Computed values

With isotropic Eliashberg theory in r2SCAN, we obtain for DyIr2Si2 [P4/nmm, tetragonal] a superconducting critical temperature Tc from the isotropic Eliashberg equations of 2.1 K. Calculations on ZnSnBi2 [I-42d] with Meep, on r2SCAN+rVV10 yield a dense-line contrast of the mask of 93.0 % and a reticle-induced offset in best focus between two pitches of 15.5 nm. With r²SCAN, we obtain for CaPtAl [Pnma, orthorhombic] an incompressibility of 90 GPa. With r2SCANh, we obtain for Hf2ON2 [P1, triclinic] a total (electronic + ionic) dielectric constant of 23.6. With the Boltzmann equation for a metal (r2SCAN, scaled by Ziman's formula, with PBEsol's spin-orbit correction), we obtain for Ta2Nb2C3 [C2/m, monoclinic] a r2SCAN Ziman electron-phonon resistivity at 77 K, SOC-corrected where applicable of 2.73 μΩ-cm. Calculations on the (201) surface of mullite-type Bi2Ga4O9 with r²SCAN yield a surface energy of 1.03 J/m^2. With r²SCAN, we obtain for Bi2OSe2 [P4/nmm, tetragonal] (temperature: 600, carriers: holes, doping: 19) a p-type power factor anisotropy at 600 K (AMSET, best-axis peak over worst-axis value at the same doping) of 142.9, a p-type zT_max at 600 K for an assumed κ_lat of 0.60, a DP constant for holes of 2.9 eV and an ε_inf specified in the AMSET settings of 16.7. Calculations on Zn2VN3 [Cmc21, orthorhombic] with HSE06 yield a minimum direct CB1–CB2 splitting near the CBM (HSE06, up to 5 eV) of 0.57 eV and an average effective mass of the heavier carrier (HSE06) of 1.17 mₑ. With r2SCAN fit to orders, we obtain for Mg3MnTe4 [P-4m2, tetragonal] (transition: Néel) a mean-field Néel temperature T_N from energy mapping of 187 K, a paramagnetic Curie temperature θp by total-energy mapping of magnetic orders of -206 K, a magnon bandwidth from energy mapping of 20 meV and a magnon velocity from energy mapping of 9.0 km/s. With r2SCAN+DMFT at 600 K with J = 0.6 eV and a fixed double counting, paramagnetic, with an assumed rate for phonons, we obtain for awaruite (FeNi3) (j: 0.6, double counting: fixed, bands: r2scan, kelvin: 600) an electrical resistivity ρ of the paramagnetic phase at 600 K from DMFT of 73 μΩ-cm and a Seebeck coefficient S of the paramagnetic phase at T = 600 K from DMFT of 1 μV/K. With r2SCAN+rVV10, we obtain for the (111) surface of RbCuBr2 [C2/c, monoclinic] a surface energy of 0.21 J/m^2. With r²SCAN, we obtain for BiAlTeO6 [P312, trigonal] an a-axis lattice thermal conductivity at 300 K (r2SCAN, phonon BTE) of 7.34 W/m·K, a κph(300 K) parallel to b from the Peierls–Boltzmann equation at the r²SCAN level of 7.34 W/m·K, a lattice contribution to the c-axis thermal conductivity at 300 K from Boltzmann transport theory at the r2SCAN level of 5.34 W/m·K, a κ-weighted median phonon MFP (r2SCAN, BTE, 300 K) of 22.1 nm, a mean κ_lat at 300 K with no phonon–isotope scattering (r2SCAN phonon BTE) of 6.71 W/m·K and a four-phonon (4ph) share of scattering among the phonons responsible for heat transport at 300 K from the Peierls–Boltzmann equation in r2SCAN of 7.1 %. With HSE06, we obtain for Cu6ZnFe2Sn3S12 [I-4, tetragonal] (temperature: 300) (remark: without scattering by spins, k-mesh untested) a HSE06 BTE lattice thermal conductivity κL in the best-conducting direction at 300 K of 7.19 W/m·K, a κL,avg (300 K, isotopically pure, BTE, HSE06) of 7.00 W/m·K, a BTE-calculated a-axis lattice thermal conductivity κL at T = 300 K at the HSE06 level of 7.19 W/m·K, a lattice thermal conductivity κb at 300 K from HSE06 BTE calculations of 7.19 W/m·K and a HSE06 lattice thermal conductivity κ_lat in the c direction at 300 K from the phonon Boltzmann equation of 6.48 W/m·K. Calculations on the (10-11) surface of GdMn6Ge6 [P6/mmm, hexagonal] with r²SCAN yield a surface energy of 1.34 J/m^2. With r2SCAN+U, we obtain for CrTiO4(SO4) [P3] a ρ of 2.90 g/cm^3 and an energy relative to the most stable decomposition products of 35 meV/atom. Calculations on the (001) surface of Cs4Rb2O [P21/m] with r²SCAN (remark: perhaps lowered by a distortion) yield a surface energy of 0.07 J/m^2. With r2SCAN+rVV10, we obtain for NaCoAs [P4/nmm, tetragonal] a shear modulus of 32 GPa and a modulus of elasticity in tension of 79 GPa. With r²SCAN, we obtain for Al8SiO14 [Cm, monoclinic] (temperature: 300) a r2SCAN Boltzmann-transport lattice thermal conductivity κl along the best-conducting direction at 300 K of 30.46 W/m·K, a mean κ_lat at 300 K with no phonon–isotope scattering (r2SCAN phonon BTE) of 16.84 W/m·K, a four-phonon (4ph) share of scattering among the phonons responsible for heat transport at 300 K from the Peierls–Boltzmann equation in r2SCAN of 5.0 %, a κ-weighted median phonon MFP (r2SCAN, BTE, 300 K) of 33.6 nm, an a-axis lattice thermal conductivity at 300 K (r2SCAN, phonon BTE) of 9.61 W/m·K and a κph(300 K) parallel to b from the Peierls–Boltzmann equation at the r²SCAN level of 30.46 W/m·K. Calculations on famatinite-type Cu3AsSe4 with r²SCAN yield an E_form of -0.20 eV atom⁻¹. Experiment gives it a formation enthalpy of -157.2 kJ/mol (298 K, EMF). With r2SCAN+U, we obtain for HoVO3 [Pnma, orthorhombic] (remark: without LO-TO splitting) an ω_max(Γ) of 701 cm-1. With r²SCAN, we obtain for the (301) surface of Nb3B2 [P4/mbm, tetragonal] a surface energy of 3.22 J/m^2. With r²SCAN, we obtain for the (010) surface of Mn6Fe2Co [Amm2, orthorhombic] a work function Φ of 4.39 eV. Calculations on Ca3V2O8 [C2/m, monoclinic] with HSE06 yield a calculated minimum direct energy gap of 5.33 eV, a ρ of 3.41 g/cm^3 and an energy relative to the most stable decomposition products of 10 meV/atom. When Ca3V2O8 (R3c) is measured, the density is 3.177 g/cm³ (X-ray density). When Ca3V2O8 (R3c) is measured, the optical gap is 3.55 eV (powder, UV-vis diffuse reflectance onset). Calculations on Sr2LaBeO5 [Pnma, orthorhombic] with r2SCAN+rVV10 yield a ρ of 5.62 g/cm^3, an energy relative to the most stable decomposition products of 36 meV/atom and a cohesive energy Ec of 5.99 eV atom⁻¹. With r2SCAN+rVV10, we obtain for Sc3PbB [Pm-3m] an incompressibility of 86 GPa. Calculations on TbSF [P4/nmm, tetragonal] with r²SCAN yield a r2SCAN Boltzmann-transport lattice thermal conductivity κl along the best-conducting direction at 300 K of 5.65 W/m·K. With r²SCAN, we obtain for YAuGe [P63mc, hexagonal] an E_form of -0.92 eV atom⁻¹. Calculations on the (100) surface of Ti5N2 [C2/c, monoclinic] with r²SCAN yield a surface energy of 2.35 J/m^2. With r²SCAN, we obtain for MoN2 [P-6m2] a r2SCAN Boltzmann-transport lattice thermal conductivity κl along the best-conducting direction at 300 K of 181.15 W/m·K and a r2SCAN gain in phonon thermal conductivity at 300 K with all elements monoisotopic of 36.9 %. Calculations on the (321) surface of A15 Nb3Al [Pm-3n, cubic] with r²SCAN yield a surface energy of 2.27 J/m^2. Calculations on Ca2Sc2Sn2O [I4/mmm, tetragonal] with Boltzmann equation in the hybrid HSE06 (remark: without scattering by electrons; metallic, and in good metals electrons carry most of the heat; the lattice part leaves out scattering by electrons, so may be too high) yield a ratio of largest to smallest principal lattice thermal conductivity at 300 K from the phonon Boltzmann equation at the HSE06 level of 3.46, a lattice thermal conductivity along the least conductive direction at 300 K (BTE, HSE06) of 1.97 W/m·K and an average lattice thermal conductivity at 300 K from the Boltzmann transport equation (HSE06) of 5.21 W/m·K. With r²SCAN, we obtain for Mg2Al2S5 [P-3m1, trigonal] an incompressibility of 34 GPa.